First-principles data

According to DFT-HSE06, HfBaN2 in P4/nmm has a calculated least direct gap of 2.32 eV and a calculated band gap with spin-orbit coupling of 2.21 eV. Experiment gives HfBaN2 (P4/nmm) a smallest direct gap of 2.18 eV (298 K, diffuse reflectance) and a band gap of 2.17 eV (polycrystal, optical absorption edge).
At the DFT-HSE06 level, Mo3W3In2S6 in P-6 shows a calculated least direct gap of 0.60 eV.
At the DFT-HSE06 level, Cd2PCl in I-42d shows a calculated least direct gap of 2.04 eV and a calculated band gap with spin-orbit coupling of 1.95 eV.
At the DFT-HSE06 level, Ga2InScN4 in Pc shows a calculated least direct gap of 3.19 eV and a calculated band gap with spin-orbit coupling of 3.18 eV.
At the DFT-HSE06 level, GaCeO3 in R-3c shows a calculated least direct gap of 3.69 eV, a density of 7.38 g/cm³ and an energy above competing phases of 9 meV/atom. In experiments on GaCeO3 (perovskite), the density is 7.333 g/cm³ (from unit-cell volume).
At the DFT-HSE06 level, BaBON in R-3c shows a calculated least direct gap of 4.10 eV, a calculated band gap with spin-orbit coupling of 4.04 eV, a density of 4.92 g/cm³ and an energy above competing phases of 52 meV/atom.
At the DFT-HSE06 level, RuHfTe in F-43m shows a calculated least direct gap of 0.75 eV and a calculated band gap with spin-orbit coupling of 0.74 eV.
At the DFT-HSE06 level, Sr2Si5N8 in Pmn2_1 shows a calculated least direct gap of 4.54 eV. Measurements on it find an optical gap of 4.68 eV (at an unstated temperature, by diffuse reflection, on a powder).